Computed values

tetragonal Cd<sub>2</sub>SnSe<sub>4</sub> (space group I-4) by r2SCAN+rVV10 -> V/N 28.2 A^3/atom
hexagonal SnGe<sub>7</sub> (space group P6<sub>3</sub>mc) by HSE -> calculated VBM–CBM gap 0.11 eV; vs experiment: SnGe7 (alloy, Fd-3m): band gap 0.44 eV (film, 295 K, micro-photoluminescence peak of the direct band-edge emission)
cubic CaCu<sub>6</sub>O<sub>8</sub> (space group Fm-3m) by r²SCAN (remark: the magnetic order is undecided) -> maximum on-site magnetic moment 0.46 μ_B, magnetisation μ<sub>0M</sub> 0.12 T, modulus of the electron spin polarization P(E<sub>F</sub>) 42 %, E(lowest non-FM order) − E(FM) -10 meV per magnetic atom
SrAl2C2 (space group Pnma) by r²SCAN -> minimum swap energy ΔE<sub>swap</sub> over pairs of unlike atoms 4.14 eV
trigonal Ti<sub>2</sub>Ru<sub>5</sub>OsAl<sub>4</sub> (space group P-3m1) by SCAN -> density ρ 9.21 g cm⁻³, DOS at E<sub>F</sub> 0.67 per eV per atom
triclinic SiBAsO<sub>6</sub> (space group P1) by r2SCAN+rVV10 -> total magnetic moment per atom 0.00 Bohr magnetons per atom
tetragonal BaNbCN (space group P4/nmm) by GGA-PBEsol -> bulk modulus 116 GPa
orthorhombic Ba<sub>2</sub>BeS<sub>2</sub>F<sub>2</sub> (space group Ibam) by HSE -> calculated direct gap E<sub>g</sub>^dir 4.60 eV